Computed values

[DFT-PBE] Mg3ZnO4 [Cmmm], neutral V_Mg defect (site 2 of 2), 32-atom cell: mean outward shift of the defect site's first shell of neighbours = 0.148 Å, largest shift of a host atom = 0.148 Å
[GLLB-SC] Ga4AlP5, (100)-oriented slab, about 9 Å thick ({310} on the underlying cubic axes): calculated smallest direct gap = 2.389 eV
[DFT-r2SCAN] CoP2 [P21/c], (100) surface, 10.1 Å film: calculated smallest direct gap = 0.151 eV [experiment: bulk CoP2 (P21/c): band gap 0.34 eV (powder, temperature dependence of resistivity)]
[PW91] pyrite-type OsSe2(0 0 1) surface, 11.9 Å film: ionization potential = 4.80 eV
[DFT-PBEsol] ZrN(10-10) surface [P63/mmc], 8.3 Å film: density of states within about 0.2 eV of the Fermi level = 0.367 states/eV per atom
[DFT-r2SCAN] InGaAl2Sb4 [Cm], (010) surface, 11.0 Å film: mean distance to the nearest neighbour = 2.675 Å, distance between the film's outermost nuclei = 9.641 Å, shortest distance between two atoms = 2.622 Å
[HSEsol] α-SnS(0 1 0) surface, 8.0 Å film: calculated band gap = 1.56 eV [experiment: bulk SnS (orthorhombic (GeS-type, Pnma)): band gap 1.09 eV (single crystal, 300 K, optical absorption)]
[DFT-PBEsol] AgAu11In2Sn2 [I4/mmm] (remark: doubtful): density of states within about 0.4 eV of the Fermi level = 0.317 states/eV per atom
[PET-OMat-S (machine-learned potential)] AlCu [P-6m2], Li_Cu defect, 1 in 18: substitution energy = -0.02 eV
[DFT-PBEsol] GeHfSn2O8 [P-4m2] (remark: doubtful: the cell and its end members may not have kept one structure): energy of mixing from GeHf3O8 and GeSn3O8 in the P-4m2 structure = -12.45 meV/atom
[DFT-PBE] B1 LiBr, neutral V_Li defect, 54-atom cell, Br-rich: formation energy = 0.76 eV
[DFT-PBE] MgCdZnO3 [P3m1] (remark: doubtful): static dielectric constant = 10.2
[DFT (LDA)] Cs2TiBrICl4(1 0 0) surface [I4mm], 11.1 Å film: mean distance to the nearest neighbour = 2.632 Å, distance between the film's outermost nuclei = 10.55 Å, shortest distance between two atoms = 2.278 Å
[DFT-PBEsol] CoZnAsBr [R3m]: volume = 19.5 Å³ per atom
[DFT-PBE] VNiP(1 1 0) surface [F-43m], 9.5 Å film: density of states within about 0.2 eV of the Fermi level = 1.108 states/eV per atom, spin polarisation near the Fermi level = 63.59 %, largest spin moment on one atom = 2.011 μB
[DFT-PBE] Pt, Au_Pt defect, 1 in 27 (remark: doubtful): density of states within about 0.4 eV of the Fermi level = 1.443 states/eV per atom
[HSE06@PBE] In3AlO6 [R3]: calculated widest gap near the Fermi level = 3.103 eV, calculated gap between filled and empty levels = 3.103 eV
[DFT-r2SCAN] SrCaTi2O6 [I-42m], Bi substituting for Ca, 1 in 4: lattice constant a = 5.446 Å, lattice constant c = 7.855 Å, mean distance from the doped site to its 8 nearest neighbours = 2.557 Å, change in volume per atom = 0.876 %
[DFT-PBEsol] cubic SrF2(1 1 0) surface [Fm-3m], 6.1 Å film: ionization potential = 6.29 eV [experiment: SrF2 (Fm-3m): ionisation energy 10.96 eV (printed as work function, counted from valence band top)]
[WC] FeCoSi4 [C2/m]: density of states within about 0.4 eV of the Fermi level = 0.574 states/eV per atom
[r2SCAN+rVV10] CdHgS2 [R3m], neutral V_Cd defect, 28-atom cell, from the pure elements: formation energy = 4.13 eV
[DFT-PBE] Sc3CuS3TeSe [P-6]: mean electronic relative permittivity = 6.291, long-wavelength refractive index (mean over directions) = 2.508
[DFT-PBE] LiRuGa2(1 1 0) surface [Fm-3m], 6.4 Å film: work function = 4.29 eV
[DFT-PBE] NbPS(0 0 1) surface [Immm], 12.0 Å film: surface energy = 1.16 J/m²